Task: estimate the RPBE result for IrO2 (P42/mnm).
Answer: average volume per atom 11.1 Å³ per atom
Experimentally, it has a volume of 10.68 Å³/atom (diffraction).

Task: estimate the MS2 result for SiGe (No. 164).
Answer: average volume per atom 21.3 Å³ per atom

Q: What does DFT-PBE give for HfGeSi2O8 (Pmmm)?
A: The unit-cell parameter a is 2.880 angstrom, the cell length b is 6.374 angstrom, the unit cell dimension c is 6.386 angstrom, the volumetric mass density is 6.165 g/cc, the average nearest-neighbor distance is 1.862 angstrom and the distance from germanium to the closest atom in its first coordination shell is 1.830 angstrom.

Q: What does DFT-PBE give for MnCoPt3Pd3 (No. 115)?
A: The near-Fermi-level density of states (DOS, window half-width ≈ 0.2 eV) is 1.144 states/eV per atom, the spin polarisation of the electronic states near the Fermi level is -24.71 % and the maximum atom-resolved spin moment is 3.855 μB.

Q: What does DFT (LDA) give for In3Ga3As5Sb (Cm) (+2.25% uniaxial strain along [010])?
A: The average volume per atom is 26.0 Å³ per atom.

Task: estimate the DFT-r2SCAN result for SnSi2Ge3 (No. 44) (+0.5% [001] uniaxial strain).
Answer: average volume per atom 23.5 Å³ per atom

Task: estimate the HSEsol result for MgZn2O3 (No. 164) (12 GPa).
Answer: computed direct band gap 3.822 eV
As measured, MgZn2O3 (alloy, P63mc) has a band gap of 3.99 eV (film, optical transmission).

Q: What does DFT (LDA) give for Ni2CuSn (No. 156) ((0001) biaxial strain, ε = -1.5%)?
A: The near-Fermi-level density of states (DOS, window half-width ≈ 0.4 eV) is 0.585 states/eV per atom.

Q: What does DFT (LDA) give for WMo3N4 (No. 156) (P3m1 ordering, 12% unlike pairs)?
A: The near-Fermi-level density of states (DOS, window half-width ≈ 0.4 eV) is 0.386 states/eV per atom and the energy difference ΔE with respect to the P-6m2 ordered configuration is -19.61 meV/atom.

Q: What does DFT-PBE give for Cd2MgSeTe2 (P3m1) (remark: without LO-TO splitting)?
A: The maximum zone-center phonon frequency (no LO-TO splitting) is 282 cm⁻¹.

Q: What does DFT (LDA) give for MoCoSi (No. 216)?
A: The formation enthalpy is -0.27 eV/atom.

Task: estimate the MACE-MPA-0 (machine-learned potential) result for PbSrHfTiO6 (No. 216) (remark: without LO-TO splitting).
Answer: maximum zone-center phonon frequency (no LO-TO splitting) 796 cm⁻¹

Q: What does DFT-PBE give for cubic PTO (No. 221)?
A: The formation enthalpy is -2.30 eV/atom.
Experiment gives PbTiO3 (distorted CaTiO3 type, P4mm) a formation enthalpy of -286.5 kcal/mol (298 K).

Q: What does DFT-PBE give for TaCrP (No. 62)?
A: The unit-cell parameter a is 6.246 angstrom, the cell length b is 3.533 angstrom and the unit cell dimension c is 7.357 angstrom.
Measurements on TaCrP (Pnma) find a = 6.234, b = 3.503, c = 7.377 Å (powder X-ray diffraction, on the paper's own axes).

Task: estimate the DFT (LDA) result for ZrTiN2 (No. 166).
Answer: near-Fermi-level density of states (DOS, window half-width ≈ 0.2 eV) 0.377 states/eV per atom and ΔE relative to P3m1 -1.37 meV/atom

Q: What does DFT (LDA) give for TaWCrC (P-3m1) (P-3m1 order with 17% unlike pairs)?
A: The volumetric mass density is 14.18 g/cc, the average nearest-neighbor distance is 2.251 angstrom, the unit-cell parameter a is 2.973 angstrom and the unit cell dimension c is 26.24 angstrom.

Q: What does mBJ give for Ru2Ge3 (No. 116)?
A: The computed band gap is 0.33 eV.
When Ru2Ge3 (P-4c2) is measured, the band gap is 0.34 eV (tetragonal (high-temperature), high-temperature phase, from resistivity, resistivity vs temperature).

Q: What does GFN1-xTB (tight binding) give for CuAu-ordered Ga2PAs?
A: The Voigt–Reuss–Hill shear modulus is 33.88 GPa, the Hill Young's modulus E_H is 86.18 GPa, the C11 is 114.3 GPa, the C12 is 28.44 GPa, the C13 is 46.59 GPa and the C33 is 95.18 GPa.

Task: estimate the DFT-PBE result for zincblende indium phosphide (No. 216) ((001) biaxial strain, ε = -0.5%).
Answer: frequency of the lowest Γ-point optical mode (negative values denote imaginary frequencies) 284.7 cm⁻¹

Q: What does DFT-PBE give for loellingite iron diarsenide?
A: The average volume per atom is 15.3 Å³ per atom.
In experiments on it, the volume is 15.24 Å³/atom (diffraction).

Q: What does GFN1-xTB (tight binding) give for wurtzite indium arsenide (No. 186)?
A: The C44 is 11.27 GPa, the Hill-averaged Poisson ratio is 0.373, the empirically predicted hardness H_V is 2.215 GPa, the longitudinal sound speed in the polycrystalline material is 3.599 km s⁻¹, the transverse sound velocity v_t of the polycrystalline aggregate is 1.618 km s⁻¹ and the elastic-constant Debye temperature T_D is 178.7 K.
Experiment gives InAs (F-43m) a Poisson's ratio of 0.3, a longitudinal speed of sound of 4.28 km/s and a transverse speed of sound of 2.35 km/s. Experiment gives InAs (cubic, F-43m) a Debye temperature of 248 K (300 K). Experiment gives InAs (zincblende, F-43m) a Knoop hardness of 374 kgf/mm² (300 K).

Q: What does DFT-PBEsol give for InGaAs2 (R-3m) (+1.6% biaxial strain in the (0001) plane)?
A: The near-Fermi-level density of states (DOS, window half-width ≈ 0.2 eV) is 0.556 states/eV per atom and the mean magnitude of the group velocity on the Fermi surface is 7.731 10⁵ m/s.

Task: estimate the PET-MAD-S 1.6 (machine-learned potential) result for AgCu5Sn2 (No. 6) ((010) biaxial strain, ε = -2%).
Answer: ΔE vs. the undeformed cell 5.344 meV/atom and average in-plane normal stress (+ tensile, − compressive) -2.920 GPa

Q: What does PBE+D3(BJ) give for In3GaTe2Se2 (No. 156) ((0001) biaxial strain, ε = -2.4%) (remark: doubtful: the gap is so narrow that the bands may be inverted)?
A: The orientationally averaged effective hole mass (harmonic average) is 0.208 m₀.

Task: estimate the PBE+U result for Ni2WO6 (P42/mnm).
Answer: average volume per atom 10.7 Å³ per atom

Q: What does DFT-PBE give for Ga3Ge2 (P4/mbm) (on the lattice of Hf3Ge2) (remark: doubtful)?
A: The near-Fermi-level density of states (DOS, window half-width ≈ 0.2 eV) is 0.486 states/eV per atom.

Q: What does DFT-PBE give for CdSnZnO3 (No. 25)?
A: The orientationally averaged effective hole mass (harmonic average) is 1.026 m₀.

Task: estimate the PET-OMat-S (machine-learned potential) result for NaCrO2 (C2/m) (remark: doubtful).
Answer: average volume per atom 10.8 Å³ per atom

Task: estimate the GW (G0W0 from PBE) result for BaSrHf2O6 (No. 225).
Answer: computed band gap 5.18 eV

Task: estimate the DFT-PBEsol result for NbSTe (No. 186).
Answer: near-Fermi-level density of states (DOS, window half-width ≈ 0.2 eV) 1.104 states/eV per atom

Task: estimate the DFT-PBEsol result for MgCdZnO3 (No. 164) (P-3m1 ordering, 33% unlike pairs).
Answer: K_0 161 GPa

Q: What does DFT-PBEsol give for Fe2ZrSi2 (No. 139) ((001) biaxial strain, ε = -1.2%)?
A: The near-Fermi-level density of states (DOS, window half-width ≈ 0.2 eV) is 0.911 states/eV per atom, the ΔE vs. the undeformed cell is 3.789 meV/atom and the average in-plane normal stress (+ tensile, − compressive) is -3.265 GPa.